Calculated properties

compound, space group, system, expt., theory, remark, result
MgSnSb2, Ima2, -, -, DFT-PBE, -, density of states N(E) averaged over approximately EF ± 0.2 eV 0.462 states/eV per atom
Co3Cd4, C2/m, -, -, DFT-r2SCAN, -, calculated energy band gap 0.00 eV
Ge2As2Te5, P-3m1, biaxially strained by -2% in the (0001) plane, -, rev-vdW-DF2, -, out-of-plane strain ε⊥ for the (0001) orientation 2.279 %
NbWS3Se, -, sheet, -, DFT-PBEsol, doubtful, E_vac − EF 5.86 eV
SnSrZr2O6, Amm2, -, -, vdW-DF2, doubtful, hole effective mass (harmonic mean over directions) 3.040 m_0
LiF, -, -, volume 8.17 Å³/atom (diffraction), SevenNet-0 (machine-learned potential), -, mean atomic volume 8.5 A^3/atom
Sc, Im-3m, -, "Sc (P63/mmc): band gap 0 eV (a metal, no gap)", RPBE, -, calculated energy band gap 0.00 eV
LuYZrTa, Pmm2, -, -, SevenNet-l3i5 (machine-learned potential), -, mean atomic volume 24.8 A^3/atom
tetragonal SrTiO3, I4/mcm, -1% [001] uniaxial strain, -, PET-OMat-S (machine-learned potential), -, strain-induced change in total energy 1.004 meV atom⁻¹; σ_uniaxial (tensile > 0) -2.575 GPa
MgZnO2, P3m1, P3m1 order with 17% unlike pairs, -, rigid-ion Morse (force field), -, energy relative to the P3m1 ordering with 33% unlike pairs 0.168 meV atom⁻¹
VWS2Se2, P-6m2, -, -, vdW-DF, -, density of states N(E) averaged over approximately EF ± 0.2 eV 0.364 states/eV per atom; spin polarization near the Fermi level -47.30 %; highest spin moment of any atom 0.691 Bohr magnetons
Fe6PtNi, P4/mmm, "(001) in-plane biaxial strain of +2%, no out-of-plane cell relaxation", -, optB88-vdW, -, net spin moment 2.15 Bohr magnetons per atom
Zn2InAl3O8, R-3m, -, -, DFT-r2SCAN, -, hole effective mass (harmonic mean over directions) 1.764 m_0
GaBN2, P3m1, -, -, DFT-PBEsol, -, bulk modulus K 245 GPa
TaWS2Se2, -, "sheet, +0.5% in-plane biaxial strain", -, SevenNet-0 (machine-learned potential), -, strain-induced change in total energy 0.623 meV atom⁻¹; mean in-plane stress (σxx + σyy)/2 (negative in compression) 0.610 N/m
InBP2, R3m, -, -, PET-MAD-S 1.6 (machine-learned potential), -, stiffness matrix element C44 49.10 GPa; ν_VRH 0.264; estimated Vickers hardness (empirical correlation) 7.473 GPa; longitudinal sound speed in the polycrystalline material 5.997 km/s; shear sound speed (polycrystalline) 3.397 km/s; Debye temperature from elastic wave velocities 427.9 K
Bi2InGaO6, P-6m2, -, -, SevenNet-0 (machine-learned potential), -, mean atomic volume 14.8 A^3/atom
cubic perovskite CsPbBr3, -, -, volume 40.45 Å³/atom (diffraction), DFT-r2SCAN, -, mean atomic volume 41.8 A^3/atom
h-MgO, P63/mmc, -, "MgO (Fm-3m): volume 9.35 Å³/atom (300 K, diffraction)", DFT-PBEsol, -, mean atomic volume 11.1 A^3/atom
Mo3Se5S, -, sheet, -, DFT-r2SCAN, doubtful, ionisation energy 5.74 eV
Mo4S7Se, Pm, +0.75% [010] uniaxial strain, -, DFT (LDA), -, calculated energy band gap 0.65 eV
ZrTiO4, P2_1, -, -, DFT-r2SCAN, -, mean atomic volume 10.7 A^3/atom
Ba2LaNbO6, C2/m, -, -, HSE06@PBE, -, calculated energy band gap 5.03 eV
HfSnS4, P-3m1, -, -, HSEsol, -, calculated lowest direct bandgap 2.372 eV
orthorhombic RuB2, -, +2% [001] uniaxial strain, -, DFT-PBEsol, -, density of states N(E) averaged over approximately EF ± 0.2 eV 0.219 states/eV per atom; strain-induced change in total energy 7.271 meV atom⁻¹; σ_uniaxial (tensile > 0) 12.86 GPa
spinel CuRh4FeS8, -, -, -, DFT (LDA), doubtful: it includes the strain energy of another functional's geometry, formation energy -0.73 eV/atom
hexagonal BaH2, -, -, BaH2 (Pnma): volume 18.54 Å³/atom (diffraction), MACE-MPA-0+D3(BJ) (machine-learned potential), -, mean atomic volume 16.6 A^3/atom
HfZrTiN3, P3m1, biaxially strained by +0.8% in the (0001) plane, -, DFT-r2SCAN, -, a-axis length 3.184 Å; lattice constant c 15.30 Å; ρ 8.893 g/cm³; avg. NN distance rNN 2.223 Å; shortest center-to-vertex distance in the N coordination polyhedron 2.167 Å; longest center-to-vertex distance in the N coordination polyhedron 2.311 Å
Zn3InGaO6, R3m, +2.4% biaxial strain in the (0001) plane, -, DFT-PBEsol, -, calculated lowest direct bandgap 0.964 eV
MoFeB, Fmmm, +3% biaxial strain in the (001) plane, -, DFT-PBE, -, longest center-to-vertex distance in the Fe coordination polyhedron 2.986 Å; out-of-plane strain ε⊥ for the (001) orientation -2.100 %
Sr2MgWO6, I4/m, biaxially strained by -3% in the (001) plane, -, DFT-PBEsol, -, strain-induced change in total energy 18.35 meV atom⁻¹; half-trace of the in-plane stress tensor (compression negative) -8.162 GPa
Al4Te2SeS, P3m1, biaxially strained by +1.6% in the (0001) plane, -, PBE+D3(BJ), -, a-axis length 3.921 Å; lattice constant c 16.27 Å; ρ 3.634 g/cm³; avg. NN distance rNN 2.530 Å; shortest center-to-vertex distance in the Se coordination polyhedron 2.509 Å; longest center-to-vertex distance in the Se coordination polyhedron 2.509 Å